Calculated properties

According to r2SCAN, In2GeSiO7 (Cm) has an electron effective mass of 0.31 m0.
According to PET-OMat-S (machine-learned potential), trigonal AlIrPt (P3m1) has a shear modulus (VRH average) of 92.58 GPa, a Hill Young's modulus EH of 242.7 GPa, a stiffness matrix element C11 of 353.6 GPa, a stiffness matrix element C12 of 151.7 GPa, a stiffness matrix element C13 of 122.5 GPa and a stiffness matrix element C33 of 423.7 GPa.
According to PBEsol, D019 Al3Y ((0001) in-plane biaxial strain of -1.2%) has an average volume per atom of 18.8 Å3/atom.
At the PBE level, orthorhombic O4TaTi (Cmmm) ((100) in-plane biaxial strain of -1.5%) shows a density of states within about 0.2 eV of the Fermi energy of 0.507 states/eV per atom, a DOS spin polarization near EF of 50.45 %, a maximum spin magnetic moment on a single atom of 0.459 Bohr magnetons, a ΔE vs. the undeformed cell of 8.769 meV per atom and a mean in-plane stress (negative in compression) of -8.058 GPa.
At the PBEsol level, wurtzite BeO (P63mc) (-3% uniaxial strain along [0001]) shows an average strain perpendicular to the loading direction of 0.547 %.
At the SCAN level, tetragonal ordered InP0.6As0.4 (I-4m2) shows a theoretical direct gap Eg,dir of 0.521 eV. Experimentally, InP0.6As0.4 (alloy, F-43m) has a band gap of 0.93 eV (film, 4 K, photoluminescence).
According to MACE-MPA-0 (machine-learned potential), Sc2InGaS6 (P-6m2) has a stiffness matrix element C44 of 29.83 GPa, a Voigt-Reuss-Hill Poisson ratio ν_VRH of 0.378, an isotropic aggregate VP of 5.486 km s⁻¹, a polycrystalline transverse sound velocity of 2.429 km s⁻¹ and a θD from elastic constants of 290.1 K.
According to PBE, hexagonal BiBrCd2 (P-6m2) (in the unit cell of Mn2BiBr) has a theoretical energy gap of 0.00 eV.